Simulation summary

Task: estimate the PET-MAD-S 1.6+D3(BJ) (machine-learned potential) result for Sc4InN5 (R-3m) (+2.4% biaxial strain in the (0001) plane).
Answer: energy difference ΔE with respect to the unstrained lattice 18.56 meV per atom and average in-plane stress (tensile positive) 10.41 GPa

Q: What does DFT (r2SCAN) give for Co (Fm-3m)?
A: The net spin moment is 1.84 μ_B/atom.
In the lab, Co (Fm-3m) shows a saturation moment per atom of 1.7 μB (fcc, approximate value).

Q: What does DFT (LDA) give for Sr2TiSnO6 (C2/m)?
A: The formation energy is -3.17 eV per atom.

Task: estimate the TPSS result for ordered Hf0.5Zr0.5 (P-6m2) (-4.5% biaxial strain in the (0001) plane).
Answer: mean density of states in a window of roughly ±0.2 eV centred on EF 1.000 states/eV per atom and Fermi velocity averaged over the Fermi surface 3.087 10⁵ m/s

Q: What does PET-MAD-S 1.6 (machine-learned potential) give for fluorite-type BaCl2?
A: The longitudinal wave velocity of the polycrystalline aggregate is 3.695 km/s, the transverse elastic wave velocity in the polycrystal is 1.888 km/s and the θD from the mean sound velocity is 196.4 K.

Task: estimate the DFT (LDA) result for MgO2 (R-3m) (+3.6% shear strain between [1-100] and [0001]).
Answer: computed band-gap energy 2.52 eV
Measurements on MgO2 (Pa-3) find an optical gap of 4.41 eV (nanostructure, UV-Vis absorption).

Task: estimate the DFT-PBE result for CdIn2HfO6 (P-6m2).
Answer: formation energy -1.79 eV per atom

Q: What does PET-OMat-S (machine-learned potential) give for ordered Hg0.5Zn0.5S (P3m1) (-1% biaxial strain in the (11-20) plane)?
A: The mean atomic volume is 23.2 Å³ per atom.